DFT results

KNa₂LiBe₂F₈ (space group P3̄m1)
functional: G0W0@r2SCAN
minimum over k of E_c(k) − E_v(k) in r2SCAN-based G0W0: 12.67 eV
smallest vertical gap minus band gap by single-shot GW on r2SCAN orbitals: 0.02 eV

BaGa₂SiSe₆ (space group P1)
functional: G0W0@r2SCAN
minimum over k of E_c(k) − E_v(k) in r2SCAN-based G0W0: 3.75 eV
smallest vertical gap minus band gap by single-shot GW on r2SCAN orbitals: 0.18 eV
expt.: BaGa2SiSe6 (alloy, R3): band gap 2.88 eV

BaSeS (space group Cc), start: r²SCAN
functional: G0W0@r2SCAN
minimum over k of E_c(k) − E_v(k) in r2SCAN-based G0W0: 2.89 eV
smallest vertical gap minus band gap by single-shot GW on r2SCAN orbitals: 0.05 eV

CsZn₄P₃ (space group P4/mmm), start: r²SCAN
functional: G0W0@r2SCAN
minimum over k of E_c(k) − E_v(k) in r2SCAN-based G0W0: 0.97 eV
smallest vertical gap minus band gap by single-shot GW on r2SCAN orbitals: 0.00 eV

BaSb2O6 (space group P-31m), start: r²SCAN
functional: G0W0@r2SCAN
minimum over k of E_c(k) − E_v(k) in r2SCAN-based G0W0: 5.79 eV
smallest vertical gap minus band gap by single-shot GW on r2SCAN orbitals: 0.12 eV

rock-salt MgS
functional: G0W0@r2SCAN
minimum over k of E_c(k) − E_v(k) in r2SCAN-based G0W0: 5.77 eV
smallest vertical gap minus band gap by single-shot GW on r2SCAN orbitals: 0.92 eV

Li₂ZrN₂ (space group P3̄m1), start: r²SCAN
functional: G0W0@r2SCAN
minimum over k of E_c(k) − E_v(k) in r2SCAN-based G0W0: 3.60 eV
smallest vertical gap minus band gap by single-shot GW on r2SCAN orbitals: 0.68 eV

Ca4NH5 (space group Immm)
functional: G0W0@r2SCAN
minimum over k of E_c(k) − E_v(k) in r2SCAN-based G0W0: 3.07 eV
smallest vertical gap minus band gap by single-shot GW on r2SCAN orbitals: 0.03 eV

RaHfF₆ (space group R3̄)
functional: G0W0@r2SCAN
minimum over k of E_c(k) − E_v(k) in r2SCAN-based G0W0: 11.74 eV
smallest vertical gap minus band gap by single-shot GW on r2SCAN orbitals: 0.00 eV

tetragonal ZrOS
functional: G0W0@r2SCAN
minimum over k of E_c(k) − E_v(k) in r2SCAN-based G0W0: 1.85 eV
smallest vertical gap minus band gap by single-shot GW on r2SCAN orbitals: 0.00 eV

BaZn2P2 (space group Pnma), start: r²SCAN
functional: G0W0@r2SCAN
minimum over k of E_c(k) − E_v(k) in r2SCAN-based G0W0: 1.04 eV
smallest vertical gap minus band gap by single-shot GW on r2SCAN orbitals: 0.00 eV

AgNbO3 (space group Pm-3m)
functional: G0W0@r2SCAN
minimum over k of E_c(k) − E_v(k) in r2SCAN-based G0W0: 3.16 eV
smallest vertical gap minus band gap by single-shot GW on r2SCAN orbitals: 0.43 eV
expt.: AgNbO3 (Pbcm): band gap 2.8 eV (polycrystal, UV-vis absorption)